First-principles data

Task: estimate the HSE06 result for ordered In0.75Al0.25Sb (P-43m, No. 215).
Answer: calculated min. direct gap 0.84 eV and calculated band gap in the presence of spin-orbit coupling 0.60 eV

Q: What does HSE06 give for RbCeCuSe3 (Cmcm)?
A: The calculated min. direct gap is 1.80 eV.

Task: estimate the r2SCANh result for BaTi3Nb4O17 (Cmcm, No. 63).
Answer: calculated min. direct gap 3.75 eV, calculated band gap in the presence of spin-orbit coupling 3.60 eV, density 4.90 g/cm3 and energy relative to competing phases 14 meV per atom

Q: What does r2SCANh give for K2NaGaAs2 (Ibam, No. 72)?
A: The calculated min. direct gap is 1.84 eV, the calculated band gap in the presence of spin-orbit coupling is 1.79 eV, the density is 3.26 g/cm3 and the energy relative to competing phases is -49 meV per atom.
When it is measured, the density is 3.25 g/cm³ (X-ray density).

Task: estimate the HSE06 result for chalcopyrite LiInSe2 (I-42d).
Answer: calculated min. direct gap 2.60 eV
As measured, LiInSe2 (Pna21) has a band gap of 2.83 eV (298 K).

Q: What does HSE06 give for Ba4TiO6 (R-3c)?
A: The calculated min. direct gap is 4.16 eV.

Task: estimate the HSE06 result for tetraboron carbide (Cm, No. 8).
Answer: calculated min. direct gap 4.14 eV, density 2.56 g/cm3 and energy relative to competing phases -66 meV per atom
As measured, B4C (R-3m) has a band gap of 2.09 eV (optical measurements) and a density of 2.52 g/cm³ (rhombohedral).

Task: estimate the r2SCAN result for BeAl2SiN4 (Pc).
Answer: calculated min. direct gap 5.79 eV

Task: estimate the HSE06 result for skutterudite cobalt triantimonide.
Answer: calculated min. direct gap 0.79 eV
In experiments on it, the band gap is 0.2 eV (skutterudite, approximate).

Task: estimate the HSE06 result for c-boron nitride.
Answer: calculated min. direct gap 10.65 eV, density 3.54 g/cm3 and energy relative to competing phases 41 meV per atom
Experiment gives it a density of 3.48 g/cm³ (cubic, zincblende, theoretical density). Experiment gives BN (hexagonal (layered), P63/mmc) a smallest direct gap of 6.42 eV (film, 300 K, photocurrent excitation spectroscopy).

Q: What does r2SCAN+U give for CoSn(BO3)2 (R-3, No. 148)?
A: The calculated min. direct gap is 3.79 eV and the calculated band gap in the presence of spin-orbit coupling is 3.62 eV.

Task: estimate the HSE06 result for Li3Zn2F7 (Cmc2_1, No. 36).
Answer: calculated min. direct gap 6.99 eV

Q: What does HSE06 give for Rb2Al2Sb2O7 (P-3m1, No. 164)?
A: The calculated min. direct gap is 4.79 eV.

Task: estimate the HSE06 result for NbFeSb (F-43m).
Answer: calculated min. direct gap 2.13 eV

Task: estimate the HSE06 result for 3C-carborundum (F-43m, No. 216).
Answer: calculated min. direct gap 5.73 eV
When SiC (F-43m) is measured, the smallest direct gap is 6.0 eV (cubic, 300 K).

Task: estimate the HSE06 result for orthorhombic zinc monoarsenide.
Answer: calculated min. direct gap 1.37 eV